According to HSEsol, a (11-20)-oriented surface of In2TlP3 (No. 156) (d_slab = 8.4 Å) has a calculated lowest direct band-gap energy E_dir of 1.571 eV.

At the HSE06@PBE level, AlIn2As3 (No. 119) shows a calculated lowest direct band-gap energy E_dir of 0.983 eV.

At the PBEsol level, a (010)-oriented surface of ordered Sn0.25Ge0.75Se0.5Te0.5 (No. 8) (d_slab = 4.1 Å) shows a calculated lowest direct band-gap energy E_dir of 0.807 eV.

According to PBE0@PBE, an atomically thin sheet of ordered W0.5Mo0.5O3 (No. 6) (1 layer thick) has a calculated lowest direct band-gap energy E_dir of 4.383 eV.

At the HSE06@PBE level, an atomically thin sheet of Sb2SeTe2 (No. 6) (1 layer thick) shows a calculated lowest direct band-gap energy E_dir of 1.229 eV. In experiments on bulk Sb2SeTe2 (R-3m), the band gap is 0.34 eV (296 K, optical transmission).

At the optB88-vdW level, rhombohedral GeSe shows a calculated lowest direct band-gap energy E_dir of 0.576 eV. When GeSe (Pnma) is measured, the smallest direct gap is 1.15 eV (single crystal, room-temperature absorption).

At the HSE06@PBE level, a (010)-oriented surface of InCsTe3 (No. 14) (d_slab = 13.3 Å) shows a calculated lowest direct band-gap energy E_dir of 1.849 eV.

According to PBEsol+D3, a (11-20)-oriented surface of wurtzite MgSe (d_slab = 4.2 Å) has a calculated lowest direct band-gap energy E_dir of 3.263 eV. When bulk MgSe (zincblende, F-43m) is measured, the band gap is 4.0 eV.

At the PBE+D3(BJ) level, CdI2-type PtO2 shows a calculated lowest direct band-gap energy E_dir of 1.921 eV.

According to HSE06@PBE, a (100)-oriented surface of SnZnO3 (No. 12) (d_slab = 19.0 Å) has a calculated lowest direct band-gap energy E_dir of 2.259 eV. Measurements on bulk SnZnO3 (R-3) find a band gap of 3.7 eV (powder, optical absorption).

According to HSE06@PBE, rhombohedral AlBiO3 (No. 161) has a calculated lowest direct band-gap energy E_dir of 4.391 eV.

According to r2SCAN, a (110)-oriented surface of chalcopyrite-type NaPN2 (d_slab = 7.0 Å) has a calculated lowest direct band-gap energy E_dir of 3.513 eV.

At the r2SCAN level, an atomically thin sheet of alpha-GeS (2-layer stack) shows a calculated lowest direct band-gap energy E_dir of 1.693 eV. When bulk GeS (Pnma) is measured, the smallest direct gap is 1.6 eV (single crystal, room-temperature absorption).

According to PBEsol, a (11-20)-oriented surface of ZnHgCdSe3 (No. 156) (d_slab = 6.3 Å) has a calculated lowest direct band-gap energy E_dir of 1.242 eV.

At the PBE0@PBE level, ordered Cd0.5Zn0.5Se0.75Te0.25 (No. 8) shows a calculated lowest direct band-gap energy E_dir of 1.870 eV.

At the PBE0@PBE level, HfSnS4 (Pc) shows a calculated lowest direct band-gap energy E_dir of 1.689 eV.